At the r²SCAN0 level, ordered InP0.25As0.75 [No. 25] shows a calculated smallest direct gap of 1.417 eV.
According to GGA-PBEsol, RbAgPbF6 [P312] (on the lattice of CsAgPbF6) has a calculated smallest direct gap of 1.088 eV.
According to r²SCAN+SOC, Zr2SnPtSe8 [No. 156] (+2% biaxial strain in the (0001) plane) has a calculated smallest direct gap of 0.872 eV.
At the r²SCAN0 level, CaHgI2 [R-3m] (+3% biaxial strain in the (11-20) plane) shows a calculated smallest direct gap of 5.232 eV.
At the HSE06 level, Sc2Te3 [C2/c] shows a calculated smallest direct gap of 0.981 eV.
According to HSE06+D3, PH2F3 [Cmcm] (at 1.5 GPa) has a calculated smallest direct gap of 8.479 eV.
At the PBE0 level, ordered Mg0.2Cd0.8S [No. 160] (-1.2% biaxial strain in the (11-20) plane) shows a calculated smallest direct gap of 3.024 eV, an energy relative to the unstrained cell of 2.076 meV/atom and a mean in-plane stress, positive in tension of -1.108 GPa.
According to HSE06, ordered CaS0.5Se0.5 [No. 115] has a calculated smallest direct gap of 4.087 eV.
According to r²SCAN, Cu2HgSiS4 [No. 7] (+4.5% shear strain between [001] and [010]) has a calculated smallest direct gap of 0.971 eV.
According to vdW-DF-C09, ordered NaMgP0.5Sb0.5 [No. 99] has a calculated smallest direct gap of 0.847 eV.
According to GW (G0W0@HSE06), cubic diamond (carbon) has a calculated smallest direct gap of 7.822 eV. In the lab, it shows a smallest direct gap of 7.3 eV (diamond).
At the HSE06 level, silica (SiO2) [No. 14] (-0.8% biaxial strain in the (001) plane) shows a calculated smallest direct gap of 7.592 eV. In experiments on unstrained SiO2 (P42/mnm), the optical gap is 8.75 eV (single crystal, 290 K, optical absorption threshold).
At the HSE06 level, WSi3O8 [No. 71] shows a calculated smallest direct gap of 1.481 eV.
According to DD-RSH-CAM, MgGeTeO6 [No. 149] has a calculated smallest direct gap of 6.790 eV.
At the MGGAC level, SrInAlGe2 [P3m1] (remark: doubtful: the gap is so narrow that the bands may be crossed or inverted) shows a calculated smallest direct gap of 0.145 eV.
At the MS0 level, LuSb2O4Cl [No. 123] shows a calculated smallest direct gap of 1.650 eV.
According to M08-SO, MgTlO6I [No. 149] (at 12 GPa) has a calculated smallest direct gap of 6.066 eV.
According to HLE16, Ga2AlBP4 [No. 38] (-4.5% uniaxial strain along [010]) has a calculated smallest direct gap of 1.289 eV.
At the GGA-PBEsol level, MgCd3Zn2Se6 [No. 156] (+0.8% biaxial strain in the (11-20) plane) shows a calculated smallest direct gap of 0.706 eV.
At the CAM-B3LYP level, InGa2BSb3P [No. 8] shows a calculated smallest direct gap of 2.045 eV.
According to r²SCAN, Pb3HgSe2Te2 [No. 166] has a calculated smallest direct gap of 0.924 eV.
According to HSE06, monoclinic aluminum niobate [No. 12] has a calculated smallest direct gap of 5.366 eV.
According to GGA-PBEsol, lithium hexafluorotitanate (Li2TiF6) [No. 162] (+2.25% shear strain between [0001] and [1-100]) has a calculated smallest direct gap of 4.860 eV.
At the r²SCAN0 level, ordered InAs0.8Sb0.2 [No. 160] (at 2 GPa) shows a calculated smallest direct gap of 0.851 eV.